Simulation summary

- Ta2ZrWC3 (R3m): DFT-r2SCAN calculated band gap 0.0 eV
- LaYCo (Immm): PET-OMat-S (machine-learned potential) lowest zone-centre optic mode frequency (negative when imaginary) 38.50 1/cm
- Hg2InAlBr4 (Cm): HISS calculated minimum direct band gap 1.601 eV
- Bi2Pb3S6 (R-3m, no. 166): rVV10 ΔH_f -0.6 eV/atom
- OsOI2 (Immm, no. 71): HSE06+D3(BJ) average DOS within approximately ±0.2 eV of the Fermi level 0.234 states/eV per atom, mean Fermi velocity ⟨v_F⟩ 8.176 10⁵ m/s
- Cd3Hg2S3Se2 (R3m): PET-OMat-S (machine-learned potential) bulk modulus B 48 GPa
- Zn4LaBa (P6/mmm, no. 191): DFT-r2SCAN ΔH_f -0.3 eV/atom
- K4SeSO6 (P3m1, no. 156), (0001) plane strained biaxially by -3%, remaining dimensions unchanged: r²SCAN+D3(BJ) (remark: without LO-TO splitting) ω_max(Γ) 991 1/cm
- SnIn2S (I-42d, no. 122), +2.25% [110] uniaxial strain, lateral dimensions fixed: revTPSS calculated band gap 0.0 eV
- Sn2GeSi (Pmm2, no. 25): GFN1-xTB (tight binding) (remark: without LO-TO splitting) ω_max(Γ) 345 1/cm
- Fe2YMg2 (I4/mmm, no. 139): DFT-r2SCAN net spin moment 0.8 Bohr magnetons per atom
- SnAu2Ba2 (Immm, no. 71): DFT-HSE06 average DOS within approximately ±0.2 eV of the Fermi level 0.251 states/eV per atom, Voigt–Reuss–Hill shear modulus 17.06 GPa, Young's modulus E in the Hill approximation 45.08 GPa, Poisson's ratio (Hill) 0.321, v_L (polycrystal) 2.752 km/s, transverse sound velocity v_t of the polycrystalline aggregate 1.413 km/s
- Al2In3N4As (R3m, no. 160), -1% (10-10) biaxial strain: DFT-r2SCAN volume per atom 15 Å^3/atom
- CoPS (Pmn21, no. 31), -2% strain applied along the [100] axis: revTPSS volume per atom 13 Å^3/atom
- BiFrBr6 (R-3, no. 148): DFT-PBEsol elastic stiffness c11 17.52 GPa, elastic stiffness c12 6.54 GPa, elastic stiffness c13 9.80 GPa, elastic stiffness c33 31.80 GPa, elastic stiffness c44 -0.65 GPa
- SrLi4As2 (R-3m, no. 166): r²SCAN+SOC harmonic mean of the directional hole effective masses 0.377 m0
- YBiO3 (R-3), at 2 GPa: DFT-r2SCAN calculated band gap 3.1 eV; vs observed: YBiO3 (defective fluorite-type cubic, Fm-3m): smallest direct gap 3.6 eV (film, spectroscopic ellipsometry and optical transmission)
- Pt2Pd3Mg (P-3m1, no. 164): GAM bulk modulus B 131 GPa
- Co2Ni3Ag (P4/mmm), +1.5% biaxial strain in the (001) plane, other dimensions held: EAM (force field) strain energy per atom 4.690 meV/atom, ⟨σ_∥⟩ (tension positive) 3.954 GPa
- PtCuCa2N (P4/mmm, no. 123): mBEEF calculated band gap 0.0 eV
- TaTlSr2O6 (C2/m, no. 12): DFT-r2SCAN (remark: doubtful) harmonic mean of the directional hole effective masses 0.646 m0
- RhIr2Fe (I-4m2, no. 119), 6 GPa: HISS calculated band gap 0.0 eV
- SnCo2Sc (Fm-3m, no. 225): DFT-r2SCAN lowest zone-centre optic mode frequency (negative when imaginary) 184.2 1/cm
- Ga2CuLiSe2S2 (C2, no. 5): DFT-HSE06 distance from Ga to its farthest first-shell neighbor 2.409 Å